Computed values

## hexagonal NiSe (P63/mmc), +2% biaxial strain in the (11-20) plane
DFT-LDA results
electronic DOS in a window of about ±0.2 eV centered on the Fermi energy: 0.590 states/eV per atom
ΔE vs. the undeformed cell: 5.479 meV/atom
⟨σ∥⟩ (tension positive): 3.113 GPa

## BaPd2CSe (P4mm), -1% (100) biaxial strain
DFT (PBE) results
electronic DOS in a window of about ±0.2 eV centered on the Fermi energy: 0.358 states/eV per atom

## Hf3SSe5 (R3), +1% (0001) biaxial strain
optB88-vdW results
cell volume per atom: 25.6 Å³/atom

## Sn3C2Ge (P3m1)
DFT (PBE) results
density: 6.171 g/cm³
average nearest-neighbour interatomic distance: 2.285 Å
length of lattice vector a: 3.796 Å
lattice parameter c: 9.763 Å
Sn-site bond distance averaged over the first neighbor shell: 2.271 Å

## CdSnO2 (Imma)
r2SCAN meta-GGA results
remark: doubtful: it includes the strain energy of another functional's geometry
formation energy: -1.17 eV per atom

## cubic LaScO3
DFT (PBEsol) results
cell volume per atom: 13.1 Å³/atom
expt.: LaScO3 (Pnma): volume = 13.31 Å³/atom (diffraction)

## Ba2ZrPbO6 (Fm-3m), at p = 5 GPa
B3LYP results
theoretical E_gap: 4.25 eV

## zinc-blende AlP (F-43m), +2% biaxial strain in the (001) plane
DFT (PBE) results
theoretical smallest direct gap: 2.969 eV
expt.: unstrained AlP (zincblende, F-43m): smallest direct gap = 3.63 eV (4 K, optical)

## Eu2SeTe (R-3m)
SevenNet-l3i5 (machine-learned potential) results
formation energy: -1.84 eV per atom

## CdZnTe2 (R3m), -1% (0001) biaxial strain
DFT-LDA results
frequency of the lowest Γ-point optical mode (negative values denote imaginary frequencies): 33.12 cm-1

## PdPb4 (Ccce)
DFT (PBEsol) results
longest Pd bond length in the first coordination shell: 2.903 Å

## TiVO4 (I-4m2), +2.25% shear, axes [110] and [001]
DFT-LDA results
magnetic moment per atom: 0.15 μB per atom

## CuSnO3 (R32)
HSE06+D3(BJ) results
magnetic moment per atom: 0.20 μB per atom

## In2GaAlO6 (Cm), +2% (001) biaxial strain
HSE06@PBE results
theoretical E_gap: 2.99 eV

## LiCoMoO4 (P4122)
r2SCAN meta-GGA results
magnetic moment per atom: 0.29 μB per atom

## CdZn5S4Se2 (P3m1)
Stillinger-Weber (force field) results
B0: 81 GPa

## h-BN (P63/mmc), at 6 GPa
GFN1-xTB (tight binding) results
cell volume per atom: 7.7 Å³/atom
expt.: BN (P63/mmc) at ambient pressure: volume = 9.04 Å³/atom (diffraction)

## Li3Bi (P63/mmc), ε_[0001] = -0.8%, uniaxial
DFT (PBE) results
length of lattice vector a: 4.790 Å
lattice parameter c: 8.442 Å
density: 4.550 g/cm³
average nearest-neighbour interatomic distance: 2.753 Å
min. Li–1NN distance: 2.741 Å
longest Li bond length in the first coordination shell: 3.137 Å
expt.: unstrained Li3Bi (Fm-3m): density = 5.06 g/cm³

## GaAlN2 (P3m1), +1.2% (0001) biaxial strain
HSE06@PBE results
theoretical smallest direct gap: 3.758 eV

## NiSi (P63/mmc), starting from the NiAs-type structure
BLYP results
cell volume per atom: 13.5 Å³/atom
expt.: NiSi (Pnma): volume = 12.10 Å³/atom (diffraction)

## GaAl4As5 (Cm), uniaxial strain ∥ [001]: -3%, transverse dimensions constant
DFT (PBEsol) results
hole effective mass (harmonic mean over directions): 0.220 m₀
ΔE vs. the undeformed cell: 9.391 meV/atom
uniaxial stress (tension positive): -4.398 GPa

## AlB2-type HfB2, +0.8% (0001) biaxial strain
DFT-LDA results
electronic DOS in a window of about ±0.2 eV centered on the Fermi energy: 0.103 states/eV per atom
ΔE vs. the undeformed cell: 2.398 meV/atom
⟨σ∥⟩ (tension positive): 4.957 GPa

## Te4Se5 (P1), under biaxial strain of +1.5% in the (100) plane, other dimensions fixed
DFT (PBEsol) results
ΔE vs. the undeformed cell: 2.958 meV/atom
⟨σ∥⟩ (tension positive): 1.160 GPa

## CdHgI4, 2D form
DFT (PBE) results
average nearest-neighbour interatomic distance: 3.042 Å
separation of the outermost nuclei along the surface normal: 3.466 Å
length of lattice vector a: 4.344 Å
lattice constant b: 7.562 Å
average nearest-neighbor distance at the 3-coordinate I site: 3.053 Å

## AlVS4 (Cmmm)
PBE+rVV10L results
remark: doubtful
electronic DOS in a window of about ±0.2 eV centered on the Fermi energy: 0.363 states/eV per atom

## YGaAl4N6 (Cm)
DFT (PBE) results
electron band mass: 0.29 m₀

## TaNb2WC2 (P3m1), P3m1 order with 40% unlike pairs
DFT (PBE) results
cell volume per atom: 13.7 Å³/atom

## Co3NiSi8 (Pm-3m), -4.5% biaxial strain in the (110) plane
PW91 results
electronic DOS in a window of about ±0.4 eV centered on the Fermi energy: 0.273 states/eV per atom

## GeSiO4 (Cmmm), cell parameters taken from TiSiO4
DFT (PBEsol) results
average nearest-neighbour interatomic distance: 1.838 Å
average nearest-neighbor distance at the 6-coordinate Ge site: 1.913 Å

## Ti3NbAl2C2 (P3m1)
DFT-LDA results
electronic DOS in a window of about ±0.4 eV centered on the Fermi energy: 0.369 states/eV per atom

## Pt2SSe3, 2D form, strained +2% along both in-plane axes
PET-OMAD-S (machine-learned potential) results
ΔE vs. the undeformed cell: 7.220 meV/atom
mean in-plane 2D stress (positive = tensile): 1.447 N/m

## Ge3Sn (P-4m2), -2% biaxial strain in the (100) plane
rSCAN results
theoretical E_gap: 0.00 eV